DFT results

NaCu2VSe4 (Cc, No. 9) by HSE06 -> computed lowest direct bandgap 1.71 eV
TlAgCd2Se4 (I-4, No. 82) by HSE06 -> computed lowest direct bandgap 0.59 eV
YHf2NbO8 (P1, No. 1) by r2SCAN -> computed lowest direct bandgap 3.59 eV
lithium gallium selenide (I-42d, No. 122) by HSE06 -> computed lowest direct bandgap 3.16 eV, ρ_calc 4.16 g/cm3, energy relative to competing phases -86 meV atom⁻¹ [measured: band gap 3.4 eV (powder, optical band gap); LiGaSe2 (Pna21): density 4.24 g/cm³ (single crystal, calculated from X-ray cell)]
KCdAs (P-6m2) by HSEsol -> computed lowest direct bandgap 0.46 eV, ρ_calc 4.22 g/cm3, energy relative to competing phases 52 meV atom⁻¹
LiAgO2 (I4_122, No. 98) by HSE06 -> computed lowest direct bandgap 2.47 eV
K4NaAs2 (R-3m, No. 166) by HSE06 -> computed lowest direct bandgap 0.35 eV
CsIrF4 (P4/mbm, No. 127) by HSE06 -> computed lowest direct bandgap 2.76 eV
RbLaF4 (I4_1/amd, No. 141) by r2SCAN -> computed lowest direct bandgap 7.11 eV
La2LuCl9 (P321, No. 150) by HSE06 -> computed lowest direct bandgap 6.50 eV, ρ_calc 2.60 g/cm3, energy relative to competing phases 52 meV atom⁻¹
Rb2Pb2O3 (R32, No. 155) by r²SCAN+rVV10 -> computed lowest direct bandgap 1.80 eV
ZrIBr (P2_1/m, No. 11) by HSE06 -> computed lowest direct bandgap 0.71 eV
TlCu3S2 (R-3m, No. 166) by HSE06 -> computed lowest direct bandgap 2.26 eV, ρ_calc 5.09 g/cm3
Sr4SiI4 (C2/m) by HSE06 -> computed lowest direct bandgap 1.03 eV
Cs2Bi4S7 (C2/m, No. 12) by r2SCAN -> computed lowest direct bandgap 1.00 eV
BaF2·H2O (Imm2, No. 44) by r²SCAN+rVV10 -> computed lowest direct bandgap 7.24 eV
TlCuZrTe3 (Cmcm, No. 63) by HSE06 -> computed lowest direct bandgap 0.36 eV
thiospinel CoRh2S4 (Fd-3m) by r2SCAN -> computed lowest direct bandgap 0.57 eV
double perovskite Ba2PrTaO6 (C2/m, No. 12) by HSE06 (remark: 4f levels left out) -> computed lowest direct bandgap 5.12 eV
Rb2FeI4 (P2_1, No. 4) by r²SCAN+U+rVV10 -> computed lowest direct bandgap 2.67 eV
potassium tetrachloroferrate(III) (Pm, No. 6) by r²SCAN+U+rVV10 -> computed lowest direct bandgap 2.83 eV
monocalcium aluminate (P2_1/m, No. 11) by r2SCAN -> computed lowest direct bandgap 5.35 eV
Ba2ZrO3(TeO3) (R3) by HSE06 -> computed lowest direct bandgap 3.92 eV, ρ_calc 6.17 g/cm3, energy relative to competing phases 160 meV atom⁻¹
Cd4SbI5 (Cm, No. 8) by HSE06 -> computed lowest direct bandgap 2.37 eV